Simulation summary

When KZnP (P63/mmc) is measured, the volume is 24.48 Å³/atom (diffraction).
Q: What does BEEF-vdW give for KZnP [P-6m2]?
A: The volume is 25.6 Å³ per atom.